Calculated properties

According to LAK, manganese bismuth telluride (Bi$_2$MnTe$_4$) (space group R-3m) has a second-order elastic constant C$_{33}$ of 29.3 GPa, a second-order elastic constant C$_{44}$ of 9.3 GPa and a second-order elastic constant C$_{66}$ of 14.0 GPa.
According to vdW-DF2, calcite-type zinc carbonate has a second-order elastic constant C$_{33}$ of 136 GPa, a second-order elastic constant C$_{44}$ of 34.1 GPa and a second-order elastic constant C$_{66}$ of 56.4 GPa.
According to LAK, Ti$_2$AlN (space group P6$_3$/mmc) has a second-order elastic constant C$_{33}$ of 317 GPa, a second-order elastic constant C$_{44}$ of 142 GPa and a second-order elastic constant C$_{66}$ of 135 GPa.
At the optB88-vdW level, rock-salt lead selenide (space group Fm-3m) shows a second-order elastic constant C$_{33}$ of 126 GPa, a second-order elastic constant C$_{44}$ of 16.7 GPa and a second-order elastic constant C$_{66}$ of 16.7 GPa. Experimentally, PbSe (Fm-3m) has a C44 of 15.53 GPa (cubic, single crystal, 298 K).
At the optB88-vdW level, LiI (space group Fm-3m) shows a second-order elastic constant C$_{33}$ of 38.4 GPa, a second-order elastic constant C$_{44}$ of 15.5 GPa and a second-order elastic constant C$_{66}$ of 15.5 GPa. Experimentally, it has a C44 of 13.5 GPa (single crystal, 298 K).
According to LAK, niobium triselenide (NbSe$_3$) (space group P2$_1$/m) has a second-order elastic constant C$_{33}$ of 52.5 GPa, a second-order elastic constant C$_{44}$ of 26.7 GPa and a second-order elastic constant C$_{66}$ of 11.1 GPa.
According to BEEF-vdW, orthorhombic calcium metagermanate perovskite has a second-order elastic constant C$_{33}$ of 282 GPa, a second-order elastic constant C$_{44}$ of 109 GPa and a second-order elastic constant C$_{66}$ of 128 GPa.
At the DFT (LDA) level, antifluorite diberyllium boride (space group Fm-3m) shows a second-order elastic constant C$_{33}$ of 277 GPa, a second-order elastic constant C$_{44}$ of 143 GPa and a second-order elastic constant C$_{66}$ of 143 GPa.
At the revPBE+D3 level, cubic sodium chlorate shows a second-order elastic constant C$_{33}$ of 52.4 GPa, a second-order elastic constant C$_{44}$ of 11.6 GPa and a second-order elastic constant C$_{66}$ of 11.6 GPa. Measurements on it find a C44 of 11.7 GPa (single crystal, 293 K, ultrasonic).
At the optB86b-vdW level, cubic perovskite KMnF3 (space group Pm-3m) shows a second-order elastic constant C$_{33}$ of 114 GPa, a second-order elastic constant C$_{44}$ of 24.5 GPa and a second-order elastic constant C$_{66}$ of 24.5 GPa. In experiments on it, the C44 is 27.27 GPa (perovskite, 293 K, sound velocity).
At the vdW-DF2 level, α-strontium phosphate shows a second-order elastic constant C$_{33}$ of 174 GPa, a second-order elastic constant C$_{44}$ of 37.5 GPa and a second-order elastic constant C$_{66}$ of 38.6 GPa.
According to DFT-r2SCAN, half-Heusler HfCoSb (space group F-43m) has a second-order elastic constant C$_{33}$ of 305 GPa, a second-order elastic constant C$_{44}$ of 80.9 GPa and a second-order elastic constant C$_{66}$ of 80.9 GPa.
At the vdW-DF2 level, α-magnesium orthosilicate shows a second-order elastic constant C$_{33}$ of 298 GPa, a second-order elastic constant C$_{44}$ of 72.4 GPa and a second-order elastic constant C$_{66}$ of 55.0 GPa.
According to vdW-DF-cx, AuIn2 (space group Fm-3m) has a second-order elastic constant C$_{33}$ of 88.9 GPa, a second-order elastic constant C$_{44}$ of 21.4 GPa and a second-order elastic constant C$_{66}$ of 21.4 GPa.
According to vdW-DF2, half-Heusler titanium nickel tin has a second-order elastic constant C$_{33}$ of 174 GPa, a second-order elastic constant C$_{44}$ of 53.5 GPa and a second-order elastic constant C$_{66}$ of 53.5 GPa.
At the revPBE+D3 level, dioptase (CuSiO$_3$·H$_2$O) shows a second-order elastic constant C$_{33}$ of 153 GPa, a second-order elastic constant C$_{44}$ of 37.7 GPa and a second-order elastic constant C$_{66}$ of 38.2 GPa.
According to vdW-DF2, delta′-LiAl3 (space group Pm-3m) has a second-order elastic constant C$_{33}$ of 116 GPa, a second-order elastic constant C$_{44}$ of 28.3 GPa and a second-order elastic constant C$_{66}$ of 28.3 GPa.
According to B3LYP, cubic indium arsenide (space group F-43m) has a second-order elastic constant C$_{33}$ of 74.9 GPa, a second-order elastic constant C$_{44}$ of 37.4 GPa and a second-order elastic constant C$_{66}$ of 37.4 GPa. In the lab, InAs (F-43m) shows a C44 of 39.59 GPa (single crystal, 293 K).
According to BEEF-vdW, Be4Si2O7(OH)2 (space group Cmc21) has a second-order elastic constant C$_{33}$ of 230 GPa, a second-order elastic constant C$_{44}$ of 90.4 GPa and a second-order elastic constant C$_{66}$ of 61.1 GPa.
According to B3LYP, zirconium silicon sulfide (ZrSiS) (space group P4/nmm) has a second-order elastic constant C$_{33}$ of 188 GPa, a second-order elastic constant C$_{44}$ of 84.1 GPa and a second-order elastic constant C$_{66}$ of 105 GPa.
According to DFT-r2SCAN, CaWO4 (space group I41/a) has a second-order elastic constant C$_{33}$ of 134 GPa, a second-order elastic constant C$_{44}$ of 33.5 GPa and a second-order elastic constant C$_{66}$ of 41.7 GPa. Measurements on it find a C33 of 125 GPa (scheelite, single crystal, 298 K), a C44 of 34 GPa (single crystal, 293 K) and a C66 of 44.9 GPa (single crystal, 293 K).
According to AM05, LaPdBi (space group F-43m) has a second-order elastic constant C$_{33}$ of 139 GPa, a second-order elastic constant C$_{44}$ of 31.1 GPa and a second-order elastic constant C$_{66}$ of 31.1 GPa.
According to vdW-DF2, NaVSi$_2$O$_6$ pyroxene has a second-order elastic constant C$_{33}$ of 260 GPa, a second-order elastic constant C$_{44}$ of 62.3 GPa and a second-order elastic constant C$_{66}$ of 88.2 GPa.
At the optB86b-vdW level, K2NiF4-type distrontium ruthenate shows a second-order elastic constant C$_{33}$ of 249 GPa, a second-order elastic constant C$_{44}$ of 63.5 GPa and a second-order elastic constant C$_{66}$ of 60.7 GPa. When it is measured, the C33 is 257.2 GPa (tetragonal layered perovskite, single crystal, 4 K, resonant ultrasound spectroscopy), the C44 is 65.7 GPa (300 K, resonant ultrasound spectroscopy) and the C66 is 65.5 GPa (tetragonal layered perovskite, single crystal, 4 K, resonant ultrasound spectroscopy).